DFT results

formula, symmetry, method, incompressibility [GPa], observed
willemite-type Zn₂GeO₄, -, r2SCAN meta-GGA, 122, "bulk modulus = 117.8 GPa (powder, 295 K, synchrotron X-ray diffraction in a diamond anvil cell)"
LaNiO₂(O₂), P-1, r2SCAN+U, 111, -